Computed values

We ran BEEF-vdW on 1T-vanadium(IV) selenide (remark: doubtful: it relaxed to a cell whose proportions differ from the given one's by over 8%) and found that its lowest optical phonon at the zone centre (negative if imaginary) is 135.8 cm⁻¹. When NiAs-type PtSn (space group No. 194) (under biaxial strain of -0.8% in the (11-20) plane) is calculated with DFT-PBEsol, the lowest optical phonon at the zone centre (negative if imaginary) is 75.44 cm⁻¹. When CdZn2SeTe2 (space group No. 44) is calculated with DFT-PBEsol, the lowest optical phonon at the zone centre (negative if imaginary) is 46.33 cm⁻¹, the mean lattice thermal conductivity at 300 K is 7.136 W/(m K) and the mean lattice thermal conductivity at 300 K with a single isotope of each element is 7.308 W/(m K). When bromine(I) chloride (space group No. 63) (under biaxial strain of -0.5% in the (100) plane) is calculated with rVV10 (remark: doubtful: it relaxed to a cell whose proportions differ from the given one's by over 8%), the lowest optical phonon at the zone centre (negative if imaginary) is 46.74 cm⁻¹. When Sc2MoO6 (space group No. 121) is calculated with PET-OMat-S (machine-learned potential), the lowest optical phonon at the zone centre (negative if imaginary) is 97.13 cm⁻¹. When Sr2MnO2Cl2 (space group No. 139) (+1.6% strain applied along the [001] axis) is calculated with PET-OMat-S (machine-learned potential), the lowest optical phonon at the zone centre (negative if imaginary) is 79.81 cm⁻¹. When Ru2AlSi (space group No. 225) (+0.5% strain applied along the [110] axis) is calculated with DFT-HSE06, the lowest optical phonon at the zone centre (negative if imaginary) is 215.4 cm⁻¹. We ran DFT-PBEsol on BaCuZnGa (space group No. 160) and found that its lowest optical phonon at the zone centre (negative if imaginary) is 62.58 cm⁻¹. When Cd5ZnSeS3Te2 (space group Cm) (-3% biaxial strain in the (010) plane, other dimensions held) is calculated with DFT-r2SCAN, the lowest optical phonon at the zone centre (negative if imaginary) is 26.44 cm⁻¹. When LaAuGe2 (space group No. 166) is calculated with DFT-r2SCAN, the lowest optical phonon at the zone centre (negative if imaginary) is 93.31 cm⁻¹, the resistivity from phonons at 300 K (in the basal plane) is 26.22 μΩ cm, the resistivity from phonons at 300 K (along c) is 35.49 μΩ cm, the electron-phonon coupling constant λ is 0.251 and the electrons' mean free path at 300 K is 12.98 nm. We ran PET-MAD-S 1.6 (machine-learned potential) on CsRbMg2P2 (space group No. 99) and found that its lowest optical phonon at the zone centre (negative if imaginary) is 66.08 cm⁻¹, its mean lattice thermal conductivity at 300 K is 3.028 W/(m K), its lattice thermal conductivity across the c axis at 300 K is 4.149 W/(m K), its lattice thermal conductivity along the c axis at 300 K is 0.786 W/(m K) and its mean lattice thermal conductivity at 300 K with a single isotope of each element is 3.064 W/(m K). We ran AM05 on CsNa2P (space group No. 59) and found that its lowest optical phonon at the zone centre (negative if imaginary) is 41.37 cm⁻¹. We ran rVV10 on Sb2AsS2 (space group No. 12) (under 1 GPa) and found that its lowest optical phonon at the zone centre (negative if imaginary) is 29.52 cm⁻¹. We ran DFT-r2SCAN on Sc5Ga3N8 (space group No. 166) and found that its lowest optical phonon at the zone centre (negative if imaginary) is 65.47 cm⁻¹, its mean lattice thermal conductivity at 300 K is 8.946 W/(m K), its lattice thermal conductivity across the c axis at 300 K is 9.761 W/(m K) and its mean lattice thermal conductivity at 300 K with a single isotope of each element is 8.983 W/(m K). When Ba2Bi3 (space group Immm) (+2% biaxial strain in the (001) plane) is calculated with DFT-PBEsol, the lowest optical phonon at the zone centre (negative if imaginary) is 37.95 cm⁻¹. We ran DFT-PBEsol on Zr4CN3 (space group No. 166) and found that its lowest optical phonon at the zone centre (negative if imaginary) is 126.0 cm⁻¹. When Pb5ZnS6 (space group P-3m1) is calculated with SevenNet-l3i5 (machine-learned potential), the lowest optical phonon at the zone centre (negative if imaginary) is -68.02 cm⁻¹. Measurements on WSe2 (P63/mmc) find a thermal conductivity of 40 W/(m K) (in the basal plane, 295 K, time-domain thermoreflectance). We ran rVV10 on tungsten(IV) selenide (space group No. 186) and found that its lowest optical phonon at the zone centre (negative if imaginary) is 10.39 cm⁻¹, its mean lattice thermal conductivity at 300 K is 27.27 W/(m K), its lattice thermal conductivity across the c axis at 300 K is 40.29 W/(m K) and its mean lattice thermal conductivity at 300 K with a single isotope of each element is 29.10 W/(m K). We ran MACE-MPA-0 (machine-learned potential) on Sn2GeSe3 (space group P3m1) (+1.6% biaxial strain in the (11-20) plane) and found that its lowest optical phonon at the zone centre (negative if imaginary) is 32.58 cm⁻¹. When Ag2CdPbS2Se2 (space group No. 42) is calculated with MACE-MPA-0 (machine-learned potential), the lowest optical phonon at the zone centre (negative if imaginary) is 32.45 cm⁻¹. When ThCr2Si2-type SrCo2Si2 is calculated with HSE12, the lowest optical phonon at the zone centre (negative if imaginary) is 155.0 cm⁻¹. We ran SevenNet-l3i5+D3(BJ) (machine-learned potential) on BaSbAsO6 (space group No. 149) (under 8 GPa) and found that its lowest optical phonon at the zone centre (negative if imaginary) is 113.3 cm⁻¹. When CdHg4Se3Te2 (space group Imm2) (+0.8% biaxial strain in the (001) plane) is calculated with Stillinger-Weber (force field), the lowest optical phonon at the zone centre (negative if imaginary) is 33.96 cm⁻¹. When Nb4V3Mo2 (space group No. 164) is calculated with PET-OMAD-S (machine-learned potential), the lowest optical phonon at the zone centre (negative if imaginary) is 97.82 cm⁻¹. When Hf2InN (space group P63/mmc) (+3% biaxial strain in the (11-20) plane, other dimensions held) is calculated with DFT-HSE06, the lowest optical phonon at the zone centre (negative if imaginary) is 45.05 cm⁻¹. We ran DFT-PBEsol on Sc3InGaN5 (space group No. 44) and found that its lowest optical phonon at the zone centre (negative if imaginary) is 25.23 cm⁻¹. We ran PET-OMAD-S (machine-learned potential) on ZrHgSe2 (space group R-3m) and found that its lowest optical phonon at the zone centre (negative if imaginary) is 22.31 cm⁻¹. We ran PET-OMat-S (machine-learned potential) on MgCu2GeTe4 (space group I-42m) (at 6 GPa) and found that its lowest optical phonon at the zone centre (negative if imaginary) is 18.81 cm⁻¹. When TaNb3Mo4 (space group Pmmm) (+1.6% uniaxial strain along [010]) is calculated with DFT-HSE06, the lowest optical phonon at the zone centre (negative if imaginary) is 96.63 cm⁻¹. We ran vdW-DF2 on Sr4Ag (space group Pm-3m) and found that its lowest optical phonon at the zone centre (negative if imaginary) is 37.24 cm⁻¹. We ran PET-MAD-S 1.6 (machine-learned potential) on Y3CuSnS7 (space group No. 173) and found that its lowest optical phonon at the zone centre (negative if imaginary) is 42.71 cm⁻¹. When GaAlInB2N5 (space group Cm) (-0.8% biaxial strain in the (001) plane) is calculated with DFT-PBEsol, the lowest optical phonon at the zone centre (negative if imaginary) is 113.9 cm⁻¹, the mean electronic relative permittivity is 5.947 and the long-wavelength refractive index (mean over directions) is 2.439.